How well do first-principles methods describe tetragonal BiCoO3 (P4mm)?

Band gap
- calculated, r2SCAN+U+rVV10: 2.08 eV
- calculated, DFT-HSE06: 2.88 eV
- calculated, r2SCAN+U: 2.12 eV
- calculated, r2SCAN+rVV10: 1.56 eV
- calculated, DFT-PBE: 0.80 eV
- calculated, DFT-r2SCAN: 1.60 eV
- expt.: 1.7 eV (tetragonal perovskite, powder, soft X-ray emission and absorption)

Néel temperature
- calculated, r2SCAN+U+rVV10 fit to orders, Monte Carlo: 381 K
- calculated, r2SCAN+U fit to orders, Monte Carlo: 354 K
- calculated, DFT-r2SCAN: 438 K
- expt.: 470 K (C-type)